Computed values

According to HSE06, orthorhombic lanthanum manganese oxide (LaMnO$_{3}$) in Pnma has a formation energy from the elements of -2.81 eV per atom. In experiments on LaMnO3 (Pnma), the formation enthalpy is -1425 kJ/mol (298.15 K, experimental standard enthalpy).
According to r2SCAN, triclinic magnesium zinc beryllium telluride MgZn$_{4}$Be$_{3}$Te$_{8}$ in P1 has a formation energy from the elements of -0.57 eV per atom.
At the r2SCAN+rVV10 level, chalcopyrite magnesium silicon diphosphide shows a formation energy from the elements of -0.52 eV per atom.
At the r2SCAN level, monoclinic Y$_{3}$CCl in C2/m shows a formation energy from the elements of -0.96 eV per atom.
According to r2SCAN+rVV10, tetragonal gallium tin silicide GaSn$_{2}$Si$_{2}$ in I$\bar{4}$ has a formation energy from the elements of 0.19 eV per atom.
At the r2SCAN level, trigonal CuZn$_{2}$S$_{2}$I in P3m1 shows a formation energy from the elements of -0.67 eV per atom.
At the r2SCAN level, YCu4Si3 in P4/mmm shows a formation energy from the elements of -0.38 eV per atom.
At the r2SCAN+U level, Tl3MoF6 in P21/c shows a formation energy from the elements of -2.31 eV per atom.
At the r2SCAN level, monoclinic BaAg$_{6}$Mg$_{2}$Ge$_{4}$O$_{12}$ in C2/m shows a formation energy from the elements of -1.67 eV per atom.
According to r2SCAN, rhombohedral intermetallic Co$_{15}$Al$_{13}$ in R$\bar{3}$ has a formation energy from the elements of -0.47 eV per atom.
According to r2SCAN, tetragonal ordered Hf$_{0.5}$Ti$_{0.5}$N in I4$_{1}$/amd has a formation energy from the elements of -1.89 eV per atom.
At the HSE06 level, rhombohedral NaAlSi$_{7}$P$_{2}$ in R3m shows a formation energy from the elements of -0.17 eV per atom.
At the r2SCAN level, triclinic Cs$_{4}$Hf$_{3}$O$_{7}$(O$_{2}$) in P$\bar{1}$ shows a formation energy from the elements of -2.73 eV per atom.
At the r2SCAN level, hexagonal lithium molybdenum oxide LiMo$_{3}$O$_{6}$ in P6$_{3}$22 shows a formation energy from the elements of -2.03 eV per atom.
At the PBEsol level, Sr4Al2Ir2SbAsO6 in P4mm shows a formation energy from the elements of -2.21 eV per atom.
At the r2SCAN level, hexagonal intermetallic MgNi$_{2}$Ga in P6$_{3}$/mmc (non-spin-polarized) shows a formation energy from the elements of -0.27 eV per atom.
At the r2SCAN+U level, BaNiO3 in P63cm shows a formation energy from the elements of -1.88 eV per atom.
At the r2SCAN level, cubic intermetallic Fe$_{4}$Co$_{3}$Ni in Im$\bar{3}$m shows a formation energy from the elements of -0.15 eV per atom.
At the r2SCAN+rVV10 level, monoclinic BaCu$_{2}$SiTe$_{4}$ in Cc shows a formation energy from the elements of -0.59 eV per atom.
At the r2SCAN level, trigonal AlGeAs in P3m1 shows a formation energy from the elements of -0.36 eV per atom.
At the r2SCAN+U level, hexagonal potassium lead vanadium oxide KPb$_{4}$V$_{3}$O$_{12}$ in P6$_{3}$ shows a formation energy from the elements of -2.08 eV per atom.
According to r2SCAN, tetragonal intermetallic TlIn$_{8}$Pb$_{2}$ in I4/mmm has a formation energy from the elements of 0.01 eV per atom.
At the r2SCAN+D4 level, rhombohedral CdSb$_{2}$I$_{2}$ in R$\bar{3}$m shows a formation energy from the elements of -0.39 eV per atom.
At the r2SCAN level, IrOsTa₂Si₂ in Pmc2₁ shows a formation energy from the elements of -0.74 eV per atom.